DFT results

compound & space group & system & measured & method & result \\
\hline
triclinic AlInTeS$_5$ & P1, no. 1 & - & - & GGA-PBEsol & lowest zone-center optical phonon frequency (negative if imaginary) 45.19 cm^-1; one-third of the trace of the high-frequency dielectric tensor 7.420; directionally averaged long-wavelength refractive index 2.724 \\
NbFeSb half-Heusler & - & - & a = 5.95 Å (half-Heusler, ceramic) & r²SCAN & lattice parameter a 5.925 angstrom; density 8.640 g cm⁻³; mean distance to the closest neighbouring atom 2.565 angstrom; average bond length from Nb to its 4 closest atoms 2.565 angstrom \\
orthorhombic GaAl$_3$N$_2$Bi$_2$ & Cmm2, no. 35 & in the GaAl$_3$N$_2$Sb$_2$ lattice & - & MN15-L & average DOS within approximately ±0.2 eV of the Fermi level 0.218 states/eV per atom \\
rhombohedral Sc$_2$Te$_3$ & R$\bar{3}$c, no. 167 & - & - & PET-OMAD-S (machine-learned potential) & bulk modulus K 46 GPa \\
B20 MnSi & - & +2.25% biaxial strain parallel to (001), zero out-of-plane strain & unstrained MnSi (P213): band gap = 0 eV (a metal, no gap) & r²SCAN & calculated band gap 0.00 eV \\
Na4Br3I & Pm-3m & - & - & SG4 & isotropic Poisson ratio (VRH) 0.258; v$_L$ (polycrystal) 3.095 km/s; polycrystalline shear wave velocity 1.768 km/s; θ$_D$ from the mean sound velocity 192.0 K \\
α-Ta$_2$C & - & - & volume = 13.77 Å³/atom (293 K, diffraction) & r²SCAN+SOC & volume 13.8 Å³/atom \\
L12 Ag$_3$Mg & Pm$\bar{3}$m, no. 221 & - & volume = 17.34 Å³/atom (diffraction) & r²SCAN & volume 17.5 Å³/atom \\